Q: What does SevenNet-l3i5 (machine-learned potential) give for SnCSi6 (space group P-42m) (+1.5% strain applied along the [001] axis)?
A: The volume is 19.1 Å³ per atom.

Task: estimate the PBE+D3(BJ) result for TaMoS2Te2 (space group P3m1) (P = 1 GPa).
Answer: volume 20.7 Å³ per atom

Q: What does r2SCAN meta-GGA give for W2Ge3C5 (space group I-4m2)?
A: The volume is 12.4 Å³ per atom.

Task: estimate the DFT (PBE) result for Cu7In3 (space group C2) (-1% strain applied along the [010] axis).
Answer: volume 15.0 Å³ per atom
Experiment gives unstrained Cu7In3 (P-1) a volume of 14.67 Å³/atom (diffraction).

Task: estimate the DFT-LDA result for Li2O (space group Pn-3m) (P = 2 GPa).
Answer: volume 10.9 Å³ per atom
When Li2O (Fm-3m) at ambient pressure is measured, the volume is 8.26 Å³/atom (diffraction).

Q: What does DFT (PBE) give for Ca4Te3Se (space group Pm-3m)?
A: The volume is 31.3 Å³ per atom.

Q: What does MACE-MPA-0 (machine-learned potential) give for In3AlN4 (space group R3m)?
A: The volume is 14.7 Å³ per atom.

Q: What does MACE-MPA-0 (machine-learned potential) give for wurtzite MgO (space group P63mc) (+0.8% uniaxial strain along [11-20])?
A: The volume is 12.1 Å³ per atom.
When unstrained MgO (Fm-3m) is measured, the volume is 9.34 Å³/atom (diffraction).

Task: estimate the DFT (PBEsol) result for WOS (space group Cmmm) (-1% strain applied along the [100] axis).
Answer: volume 14.0 Å³ per atom

Task: estimate the GFN1-xTB (tight binding) result for Ga5AlN6 (space group P31m) (+3% biaxial strain in the (0001) plane).
Answer: volume 13.4 Å³ per atom

Q: What does DFT (PBE) give for TaTi2N3 (space group P-6m2)?
A: The volume is 10.3 Å³ per atom.

Task: estimate the DFT (PBEsol) result for AlMn (space group Pm-3m) (remark: not the ground state).
Answer: volume 12.3 Å³ per atom

Q: What does PET-MAD-S 1.6 (machine-learned potential) give for K2Sn2O3 (space group I213) (-0.8% biaxial strain in the (111) plane)?
A: The volume is 20.6 Å³ per atom.
When unstrained K2Sn2O3 (R-3m) is measured, the volume is 21.28 Å³/atom (diffraction).

Task: estimate the DFT (PBEsol) result for CsLi2CuS2 (space group P-6m2).
Answer: volume 22.0 Å³ per atom

Q: What does rigid-ion Morse (force field) give for ZrSiO4 (space group P21)?
A: The volume is 17.5 Å³ per atom.
When ZrSiO4 (I41/amd) is measured, the volume is 10.94 Å³/atom (diffraction).

Task: estimate the DFT-LDA result for Cd3S2Se (space group Cm) ((100)-plane biaxial strain: -0.75%).
Answer: volume 25.3 Å³ per atom